DFT results

At the GGA-PBEsol level, MgV2O6 (space group C2/m) shows a length of lattice vector a of 9.873 Å, a b of 3.458 Å, a c-axis lattice parameter of 7.015 Å, a crystallographic density Dx of 3.110 g/cm3, a mean distance to the closest neighbouring atom of 1.735 Å and a β angle of the conventional unit cell of 97.87 °. In the lab, it shows a = 9.296, b = 3.5, c = 6.741 Å (monoclinic brannerite-type, powder XRD, on the paper's own axes).

At the GGA-PBEsol level, Ti5Ge3 (space group P63/mcm) shows a length of lattice vector a of 7.498 Å and a c-axis lattice parameter of 5.146 Å. As measured, it has a = 7.552, c = 5.234 Å (Mn5Si3 type (D8_8), X-ray diffraction).

At the GGA-PBEsol level, β-tin-type InSb shows a length of lattice vector a of 5.807 Å and a c-axis lattice parameter of 3.171 Å.

According to GGA-PBEsol, a Ga atom occupying a Si lattice site (Ga_Si) (site 4 of 5) in GeSi₉ (space group I4̄m2) (11.1% Ga doping) has a length of lattice vector a of 3.842 Å, a c-axis lattice parameter of 27.91 Å, an average distance from the dopant site to its 4 nearest neighbors of 2.434 Å and a relative change in volume per atom of 1.496 %.

At the GGA-PBE level, a Li atom occupying a Mg lattice site (Li_Mg) (site 2 of 2) in Mg₄GeSnO₈ (space group P3m1) (on 1 of 8 sublattice sites) shows a length of lattice vector a of 6.173 Å, a c-axis lattice parameter of 5.182 Å, an average distance from the dopant site to its 6 nearest neighbors of 2.376 Å and a relative change in volume per atom of 2.442 %.

According to GGA-PBE, a thin film exposing the (112̄0) face of NbN (with a thickness of about 8 Å) has a length of lattice vector a of 5.168 Å, a b of 5.567 Å, a mean distance to the closest neighbouring atom of 2.110 Å and a thickness between the outermost atoms of 5.918 Å.

According to r²SCAN, a Cl atom occupying an O lattice site (Cl_O) (next to 2 Ta) in TaNbO₅ (space group Pm) (on 1 of 20 sublattice sites) has a length of lattice vector a of 3.835 Å, a b of 3.900 Å, a c-axis lattice parameter of 6.926 Å, an average distance from the dopant site to its 2 nearest neighbors of 2.432 Å and a relative change in volume per atom of 0.925 %.

According to GGA-PBEsol, Ga substituting for Sn (site 2 of 2) in HfSn3O8 (space group P2/m) (1 in 6) has a length of lattice vector a of 4.769 Å, a b of 3.180 Å, a c-axis lattice parameter of 9.548 Å, an average distance from the dopant site to its 6 nearest neighbors of 2.011 Å and a relative change in volume per atom of -1.553 %.

According to GGA-PBEsol, a Co atom occupying a Ni lattice site (Co_Ni) (next to 8 Al and 3 Ti) in Ti₂Ni₂Cu₂Al₉ (space group P3m1) (25% Co doping) has a length of lattice vector a of 4.094 Å, a c-axis lattice parameter of 15.77 Å, an average distance from the dopant site to its 11 nearest neighbors of 2.593 Å and a relative change in volume per atom of -0.131 %.

At the PBE+D3(BJ) level, Se₅S (space group C2) shows a length of lattice vector a of 12.17 Å, a b of 4.144 Å and a c-axis lattice parameter of 6.977 Å.

At the GGA-PBEsol level, a Sn atom occupying a P lattice site (Sn_P) (site 4 of 6) in In₃GaAl₂P₆ (space group P3m1) (4.17% Sn doping) shows a length of lattice vector a of 4.010 Å, a c-axis lattice parameter of 19.90 Å, an average distance from the dopant site to its 4 nearest neighbors of 2.697 Å and a relative change in volume per atom of 1.240 %.

At the GGA-PBEsol level, Ba₂ZnO₃ (space group C2/c) shows a length of lattice vector a of 5.807 Å, a b of 11.28 Å, a c-axis lattice parameter of 12.46 Å, a crystallographic density Dx of 6.326 g/cm3, a mean distance to the closest neighbouring atom of 2.196 Å and a β angle of the conventional unit cell of 93.51 °. Experiment gives Ba2ZnO3 (C2/c) a = 5.833, b = 11.376, c = 12.585 Å (cell quoted from Z. Anorg. Allg. Chem. 612, on the paper's own axes).

According to r2SCAN+D3(BJ), a Cl atom occupying a Te lattice site (Cl_Te) (site 1 of 6) in W₃MoS₂Te₆ (space group Pm) (16.7% Cl doping) has a length of lattice vector a of 6.189 Å, a b of 3.361 Å, a c-axis lattice parameter of 13.62 Å, an average distance from the dopant site to its 3 nearest neighbors of 2.684 Å and a relative change in volume per atom of -2.859 %.

At the LDA level, a Sc atom occupying a Nb lattice site (Sc_Nb) in NbSiC₂ (space group P6₃mc) (on 1 of 8 sublattice sites) shows a length of lattice vector a of 3.174 Å, a c-axis lattice parameter of 10.95 Å, an average distance from the dopant site to its 4 nearest neighbors of 2.127 Å and a relative change in volume per atom of 0.564 %.

At the GGA-PBE level, a Ga atom occupying a Zn lattice site (Ga_Zn) in ZnCd₃O₄ (space group P4̄3m) (on 1 of 4 sublattice sites) shows a length of lattice vector a of 5.000 Å, an average distance from the dopant site to its 4 nearest neighbors of 1.900 Å and a relative change in volume per atom of 0.036 %.

According to GGA-PBE, ZrNb3C4 (space group R-3m) has a length of lattice vector a of 3.206 Å and a c-axis lattice parameter of 31.46 Å.

At the r2SCAN+D3(BJ) level, a P atom occupying a S lattice site (P_S) in NbMoSSe₃ (space group P3m1) (on 1 of 4 sublattice sites) shows a length of lattice vector a of 3.364 Å, a c-axis lattice parameter of 12.65 Å, an average distance from the dopant site to its 3 nearest neighbors of 2.431 Å and a relative change in volume per atom of 0.425 %.

According to GGA-PBEsol, V₂H (space group I4₁/amd) has a length of lattice vector a of 5.811 Å and a c-axis lattice parameter of 6.619 Å. In the lab, it shows a = 6.035 Å (β1, tetragonal, neutron diffraction).

According to r2SCAN+D3(BJ), a Cl atom occupying a S lattice site (Cl_S) (site 2 of 6) in NbMoS₃Se (space group P3m1) (5.56% Cl doping) has a length of lattice vector a of 3.288 Å, a c-axis lattice parameter of 24.58 Å, an average distance from the dopant site to its 3 nearest neighbors of 2.508 Å and a relative change in volume per atom of -0.222 %.

At the GGA-PBE level, YPbPSe (space group P4/mmm) shows a length of lattice vector a of 4.185 Å and a c-axis lattice parameter of 5.962 Å.

At the GGA-PBE level, a Fe atom occupying a Ga lattice site (Fe_Ga) (site 1 of 3) in InGaP₂ (space group P3m1) (on 1 of 9 sublattice sites) shows a length of lattice vector a of 4.047 Å, a c-axis lattice parameter of 19.86 Å, an average distance from the dopant site to its 4 nearest neighbors of 2.365 Å and a relative change in volume per atom of -0.517 %.

At the GGA-PBEsol level, a Pb atom occupying an Al lattice site (Pb_Al) (site 3 of 3) in GaAl₃B₂N₆ (space group Cm) (on 1 of 9 sublattice sites) shows a length of lattice vector a of 10.99 Å, a b of 2.959 Å, a c-axis lattice parameter of 7.116 Å, an average distance from the dopant site to its 4 nearest neighbors of 2.192 Å and a relative change in volume per atom of 4.091 %.

According to r2SCAN+D3(BJ), MoSeTe (space group R3m) has a length of lattice vector a of 3.423 Å and a c-axis lattice parameter of 20.27 Å.

According to GGA-PBEsol, TiSnO4 (space group Pmn21) has a length of lattice vector a of 3.077 Å, a b of 9.392 Å and a c-axis lattice parameter of 4.685 Å.

According to GGA-PBEsol, an In atom occupying a Hg lattice site (In_Hg) in CdHgSe₂ (space group P3m1) (11.1% In doping) has a length of lattice vector a of 4.346 Å, a c-axis lattice parameter of 7.059 Å, an average distance from the dopant site to its 4 nearest neighbors of 2.635 Å and a relative change in volume per atom of 0.730 %.

According to GGA-PBE, CoPtAl₂ (space group P4/mmm) has a length of lattice vector a of 2.999 Å, a c-axis lattice parameter of 5.885 Å, a crystallographic density Dx of 9.663 g/cm3, a mean distance to the closest neighbouring atom of 2.547 Å and a minimum atomic pair distance r_min of 2.511 Å.

According to GGA-PBE, Hf₂ZrCN (space group R3m) has a length of lattice vector a of 3.283 Å and a c-axis lattice parameter of 23.58 Å.

At the LDA level, Mn2V2O7 (space group C2/m) shows a length of lattice vector a of 6.116 Å, a b of 8.501 Å, a c-axis lattice parameter of 4.968 Å, a crystallographic density Dx of 4.240 g/cm3, a mean distance to the closest neighbouring atom of 1.786 Å and a β angle of the conventional unit cell of 101.0 °. When it is measured, a = 6.71, b = 8.726, c = 4.97 Å (on the paper's own axes) and the density is 3.8 g/cm³ (thortveitite type, X-ray).

At the GGA-PBE level, AgCoNiAl₃ (space group P3m1) shows a length of lattice vector a of 4.185 Å, a c-axis lattice parameter of 5.304 Å, a crystallographic density Dx of 6.325 g/cm3, a mean distance to the closest neighbouring atom of 2.490 Å and a minimum atomic pair distance r_min of 2.417 Å.

At the GGA-PBEsol level, KHgSb (space group P6₃/mmc) shows a length of lattice vector a of 4.802 Å, a crystallographic density Dx of 5.968 g/cm3, a mean distance to the closest neighbouring atom of 3.097 Å and a minimum atomic pair distance r_min of 2.772 Å. As measured, KHgSb (P63/mmc) has a = 4.78, c = 10.22 Å (powder diffraction).

At the r2SCAN+D3(BJ) level, β-MoTe₂ shows a length of lattice vector a of 6.328 Å, a b of 3.502 Å, a c-axis lattice parameter of 13.91 Å and a β angle of the conventional unit cell of 92.84 °. When MoTe2 (P21/m) is measured, a = 6.313, b = 3.471, c = 13.805 Å (powder XRD, on the paper's own axes).

At the GGA-PBE level, Ni (space group Fm-3m) shows a length of lattice vector a of 3.518 Å, a crystallographic density Dx of 8.953 g/cm3, a mean distance to the closest neighbouring atom of 2.488 Å and a mean Ni–neighbor distance (12 nearest neighbors) of 2.488 Å. Measurements on it find a = 3.524 Å (fcc) and a density of 8.9 g/cm³ (fibre).